Calculated properties

Formula; Symmetry; Case; Functional; Remark; Volume [Å3/atom]; experiment
Ag2K2SeTe; P4mm, tetragonal; -; DFT (PBE); -; 29; -
C2NbSi; Pm, monoclinic; -; PET-MAD-S 1.6 (machine-learned potential); -; 12; -
GeSi6Sn; R3m, rhombohedral; -; PW91; -; 23; -
AlAs5Ga5P; P3m1, trigonal; -; DFT (PBE); -; 23; -
HfO8Si2Sn; P2/m, monoclinic; Pm chemical order, 67% hetero-pairs; DFT (r2SCAN); -; 10; -
HfTa4NbC6 (hafnium tantalum niobium carbide); P3m1, trigonal; uniaxial strain ε = +2.4% along [11-20]; PET-OMat-S (machine-learned potential); -; 12; -
NaCuH2S2; Pccm; -; PET-OMat-S+D3(BJ) (machine-learned potential); doubtful: it relaxed to a cell whose proportions differ from the given one's by over 8%; 15; -
Sr2HfRuO6 (strontium hafnium ruthenium oxide); C2/m, monoclinic; biaxially strained by +3% in the (001) plane; MACE-MPA-0 (machine-learned potential); -; 14; -
alpha-OSn; -; biaxially strained by +0.8% in the (001) plane; PBE+D3(BJ); -; 18; unstrained OSn (P4/nmm): volume 17.46 Å³/atom (diffraction)
FeNi2Sn3; Cmmm; -; DFT (PBE); -; 18; -
intermetallic TiMo; Cmmm, orthorhombic; -; DFT (r2SCAN); -; 16; -
low quartz (O2Si); -; P = 5 GPa; DFT (PBEsol); -; 11; O2Si (P3221) at ambient pressure: volume 12.57 Å³/atom (diffraction)
Ni6MgAlC2 (nickel magnesium aluminum carbide); P4/mmm, tetragonal; biaxially strained by +3% in the (001) plane; DFT (PBE); -; 11; -
Cd6SSe5; Cm, monoclinic; -; DFT (LDA); -; 27; -
VSiC2; P3m1; -; PET-MAD-S 1.6 (machine-learned potential); -; 11; -
Ce2Al2GeSi; Imm2; -1% uniaxial strain along [001]; MACE-MPA-0 (machine-learned potential); -; 22; -
intermetallic TiNbRuAl; F-43m, cubic; P = 5 GPa; DFT (PBEsol); -; 15; -
intermetallic NbNi; P-6m2, hexagonal; -; SevenNet-0 (machine-learned potential); -; 15; -
Cs2Se2Te; Cmc21, orthorhombic; uniaxial strain ε = +0.8% along [010]; PET-OMAD-S (machine-learned potential); -; 36; -
LiLaSn2O6; I-42m; -; SevenNet-0 (machine-learned potential); -; 13; -
Na2SO; P-6m2; at 5 GPa; DFT (PBE); -; 16; -
NaCl-type SSc; -; -; MACE-MPA-0 (machine-learned potential); -; 18; volume 17.23 Å³/atom (diffraction)
NaNbSe2; P63/mmc; -; vdW-DF-cx; -; 20; volume 20.10 Å³/atom (diffraction)
BiBr2CrS2; Pmm2, orthorhombic; uniaxial strain ε = +2.4% along [010]; rev-vdW-DF2; -; 27; -